compound	symmetry	functional	remark	cell volume per atom [Å3/atom]	lab value
K3CdB5O10	#14	optB88-vdW	-	13.5	volume 13.75 Å³/atom (296 K, diffraction)
NaCl-type cesium fluoride	-	r2SCAN	-	27.2	volume 27.11 Å³/atom (diffraction)
Cs3Cu2I5	#62	r2SCAN	-	43.6	volume 42.61 Å³/atom (diffraction)
CsSnI3	Pnma	AM05	it relaxed far from the starting structure	47.0	volume 43.59 Å³/atom (300 K, diffraction)
Ce6Si4S17	#2	revPBE	-	24.8	volume 23.41 Å³/atom (diffraction)
RbTi2(PO4)3	#167	HSE06+D3	-	12.9	volume 12.97 Å³/atom (295 K, diffraction)
chalcopyrite magnesium silicon phosphide	-	PBE	-	21.2	volume 20.65 Å³/atom (diffraction)
defect chalcopyrite HgIn2Te4	-	LAK	-	38.7	volume 33.81 Å³/atom (diffraction)
B20 manganese monosilicide	-	r2SCAN	-	11.8	volume 11.82 Å³/atom (diffraction)
pyrite-type manganese ditelluride	#205	r2SCANh	-	28.4	volume 27.89 Å³/atom (diffraction)
C14 HfAl2	-	revPBE	-	17.6	-
YCu2	#74	PET-OMat (a learned potential that was trained on PBE), at its own relaxed structure and not DFT's	-	17.9	volume 18.07 Å³/atom (diffraction)
cerussite (lead carbonate)	#62	r2SCAN+D4	-	13.3	volume 13.50 Å³/atom (diffraction)
In(OH)3 (indium hydroxide)	#148	HSEsol	-	8.8	-
forsterite (magnesium orthosilicate)	-	r2SCAN0	-	10.1	volume 10.31 Å³/atom (77 K, diffraction)
layered cesium antimony iodide	-	PBEsol	-	44.4	volume 45.73 Å³/atom (diffraction)
half-Heusler LuPtBi	-	HSE06	-	24.2	-
TlGaTe2 (thallium gallium telluride)	#140	PBE	-	32.4	volume 30.48 Å³/atom (diffraction)
V2CAs	#194	B3LYP	-	11.9	-
Ca2Ta2O7 (calcium pyrotantalate)	#5	PBEsol	-	12.8	Ca2Ta2O7 (Fd-3m): volume 12.67 Å³/atom (diffraction)
AlSb	F-43m	LDA	-	28.5	volume 28.86 Å³/atom (diffraction)
Cs5P5Se12	#81	r2SCAN+D3	-	33.2	volume 33.46 Å³/atom (292 K, diffraction)
CdI2-type titanium ditelluride	-	optB86b-vdW	-	26.5	volume 26.76 Å³/atom (diffraction)
Ru2TiGe	#225	LDA	-	13.3	-
hcp Sc	P63/mmc	vdW-DF2	-	25.0	volume 24.81 Å³/atom (diffraction)
defect chalcopyrite mercury gallium selenide	-	optB86b-vdW	-	25.9	-
chalcocyanite (copper sulfate)	-	BEEF-vdW	-	12.2	volume 11.27 Å³/atom (100 K, diffraction)
TlAsSe2	#14	PBE	-	30.4	volume 27.29 Å³/atom (293 K, diffraction)
stannite-type copper cobalt tin sulfide	-	r2SCAN0	-	19.8	volume 19.63 Å³/atom (diffraction)
chalcopyrite cadmium silicon arsenide	#122	HSE06+D3	-	23.0	-
LaOs2	P63/mmc	SCAN	-	18.8	LaOs2 (Fd-3m): volume 19.29 Å³/atom (diffraction)
CaAlSiN3 (CASN)	#9	optB88-vdW	-	11.8	-